AgSbS<sub>2</sub> (space group R3m) by PET-OMat-S (machine-learned potential) -> bulk modulus K 54 GPa
Hf<sub>2</sub>SiGe (space group Pmmm), lattice parameters set to Ti<sub>2</sub>SiGe values by WC -> computed energy gap 0.00 eV
Mo<sub>2</sub>SeTe<sub>3</sub>, freestanding sheet, uniaxial ε = -0.5% along the shortest lattice translation by PBE -> E<sub>strain</sub> 0.287 meV per atom, uniaxial stress (tension positive) -0.433 N/m
NaBi<sub>2</sub> (space group Fd-3m) by PBEsol -> bulk modulus K 36 GPa
CdHgZnS<sub>3</sub> (space group P3m1), ε<sub>biax</sub> = +2% in the (0001) plane by PBE+D3(BJ) -> cell volume per atom 23.9 Å^3/atom
HfNbB<sub>2</sub> (space group Pmn2<sub>1</sub>) by PET-OMAD-S (machine-learned potential) -> bulk modulus K 204 GPa
Al8BC5 (space group R-3m), +1.6% uniaxial strain along [0001] by PBEsol -> a-axis lattice constant 3.357 Å, length of lattice vector c 51.36 Å, ρ 2.849 g/cm^3, average nearest-neighbor distance 1.994 Å, distance from carbon to the closest atom in its first coordination shell 1.941 Å, longest C–neighbour distance in the first coordination sphere 2.226 Å
MgZnO2 (space group Pm), +2% biaxial strain in the (010) plane by HSE06@PBE -> computed minimum vertical band gap 3.385 eV [experiment: MgZnO2 (alloy, P63mc): band gap = 4.5 eV (film)]
Pb2ZrHfO6 (space group I4mm), on the lattice of Pb2ZrTiO6 by PW91 -> computed minimum vertical band gap 2.812 eV
IrPdNi6Si8 (space group Pm) by MACE-MPA-0 (machine-learned potential) -> ΔE<sub>f</sub> -0.53 eV atom⁻¹
AsPN<sub>2</sub>Cl<sub>4</sub> (space group Cm) by PET-MAD-S 1.6+D3(BJ) (machine-learned potential) -> cell volume per atom 23.5 Å^3/atom
Ga2CS (space group P3m1), +1.2% biaxial strain in the (10-10) plane by HSE06@PBE -> computed minimum vertical band gap 1.928 eV
Cu<sub>2</sub>MnSnSe<sub>4</sub> (space group Pmm2) by PBE -> magnetization M 0.57 μB per atom
Cs2Cu2Br3Cl3 (space group Fmm2) by r2SCAN+D3(BJ) (remark: doubtful: it includes the strain energy of another functional's geometry) -> ΔE<sub>f</sub> -1.36 eV atom⁻¹
Rb4PtPdC4 (space group P-3m1), +3% biaxial strain in the (0001) plane, other dimensions held by PBEsol -> average nearest-neighbor distance 2.193 Å, distance from platinum to the closest atom in its first coordination shell 1.963 Å, longest Pt–neighbour distance in the first coordination sphere 1.963 Å
Ge<sub>3</sub>Si<sub>3</sub>N<sub>8</sub> (space group P-6), ε<sub>biax</sub> = -2% in the (0001) plane by HSE06@PBE -> computed energy gap 4.70 eV